{"formula": "copper(II) niobate", "sg": "P21/c, No. 14", "experimental value": "CuNb2O6 (Pbcn): volume = 11.26 Å³/atom (diffraction)", "xc": "r2SCAN+U+rVV10", "cell volume per atom [Å³/atom]": 11}